First-principles data

| Compound | Symmetry | Case | measured | Method | Remark | Result |
|---|---|---|---|---|---|---|
| bixbyite In2O3 | - | Ni_{In}, S6 site of the In sublattice, net charge +1, 1x10^20 defects per cm^3, ignoring scattering by free electrons and holes | - | r2SCAN + T-matrix and Boltzmann transport | this method missed its lab check on dopants that give free carriers; the defect's scattering is probably a little low; the change in the bonds probably reaches beyond the atoms calculated | LTC at 300 K with the defect modelled solely by changes in interatomic force constants 12.6 W m-1 K-1 |
| gaseous ZnMe(NEtMe) | - | name: (ethylmethylamido)(methyl)zinc | - | B2GP-PLYP-D3(BJ)//ωB97X-D3(BJ) | not checked against measurements | vertical ionization energy 7.47 eV; adiabatic ionization energy 7.26 eV |
| YPd3S4 | Pm-3n | - | a = 6.642 Å (cubic NaPt3O4 type, 300 K, powder XRD) | r2SCAN | - | lattice constant a 6.672 Å |
| Mg3Au | P-3c1 | r2SCAN structure | - | r2SCAN + SOC | - | ballistic conductance per unit area across the (0001) plane 0.369 ×10¹⁵ S/m²; ballistic conductance per unit area across the (10-10) plane 0.428 ×10¹⁵ S/m²; ballistic conductance per unit area across the (11-20) plane 0.436 ×10¹⁵ S/m²; ballistic conductance per unit area across the (10-11) plane 0.417 ×10¹⁵ S/m² |
| hexafluoroacetylacetone (enol) adsorbed on bare β-Ga2O3(010) | - | coverage 0.73 per nm², reacted: split into C5HO2F6 (on Ga and O) and H (on O), 1 O-H bond opened | - | ωB97M-V//r2SCAN+rVV10 | not checked against measurements; the surface is metastable, as it has a lower form; other products may be lower | ΔE_ads, reactive, from the gas phase (exothermic < 0) -3.41 eV |
| rock salt TiN | Fm-3m | Fe_{Ti} | - | r2SCAN | not checked against measurements | one third of the trace of the isotropic elastic dipole tensor, Tr(P)/3 (positive if the defect expands the lattice) -0.3 eV |
| first transition state in the aqueous cleavage of the Si-N bond of Si(OPO(OH)2)(OH)2-NHSiH3 (a cluster model of nitride in phosphoric acid) by acid hydrolysis with H3O⁺ | - | 3 further explicit waters, etchant at 1 mol/L, associative path; at this point: Si-O forms | - | B3LYP-D4/C-PCM | - | length of the Si–N bond to the leaving group 1.845 Å; absolute value of the imaginary frequency 103 cm⁻¹; interatomic distance r(Si-O) for the developing bond 2.316 Å; angle between the forming bond and the leaving-group bond 180 deg |
| polar orthorhombic (Pca21) HfO2 with Ca on 3.12% of the cation sites and compensating vacancies on 1.56% of the O sites | - | (111) film at +1% biaxial strain, one quasi-random Hf31CaO63 cell | - | r2SCAN+rVV10 | not checked against measurements | a 5.258 Å; b-axis lattice constant 5.044 Å; c-axis length 5.079 Å |
| zinc-blende-type AlN alloyed with Zn and Zr at cation fractions of 25% and 25%, respectively | - | fully relaxed, single Al24Zn12Zr12N48 SQS | - | r2SCAN+rVV10 | - | average Bader charge of Al 2.48 e; average Bader charge of Zr 2.26 e; average Bader charge of Zn 1.06 e; average Bader charge of N -2.07 e |
| bare Cu(111) surface | - | ordered monolayer of the amine C10H6F17N (R-NH2 → RNH2*, R = 1H,1H,2H,2H-perfluorodecyl), molecular coverage 2.6 nm⁻², 1 per periodic cell | - | BEEF-vdW on rev-vdW-DF2 geometries | this kind of calculation missed its lab check; such changes were mostly too negative | ΔΦ -0.93 eV |
| α-Al2O3 | - | Er_{Al}, neutral, defect concentration 1 × 10²⁰ cm⁻³ | - | r2SCAN + T-matrix and Boltzmann transport | this method missed its lab check | mean phonon scattering rate at 2 THz due solely to defect-induced IFC changes 0.51 ns⁻¹; mean phonon scattering rate at 3 THz due solely to defect-induced IFC changes 3.1 ns⁻¹; mean phonon scattering rate at 4 THz due solely to defect-induced IFC changes 13 ns⁻¹; mean phonon scattering rate at 6 THz due solely to defect-induced IFC changes 140 ns⁻¹; mean phonon scattering rate at 8 THz due solely to defect-induced IFC changes 120 ns⁻¹; mean phonon scattering rate at 12 THz due solely to defect-induced IFC changes 140 ns⁻¹ |
| amorphous In-Ga oxide (In:Ga = 3:1) | - | In atom (neighbours O at 2.08, 2.12, 2.23, 2.26, 2.27 and 2.31 Å; nearest metal In at 3.21 Å; 5.44 Å from the defect) at an O vacancy (charge +1; the missing O was bonded to 3 In and 1 Ga; nearest metals In at 2.1 Å, In at 2.1 Å, Ga at 2.4 Å, In at 2.6 Å and In at 3.6 Å) | - | LAK on r2SCAN geometries | a learned potential made the glass; it may ionize in a larger cell; this form is never the stable one in HSE06 | s-projected atomic spin population (PAW sphere) 0.002 electrons; l = 1 projected spin population in the atom's PAW augmentation sphere 0.001 electrons; d spin density integrated over the atom's PAW sphere 0.000 electrons |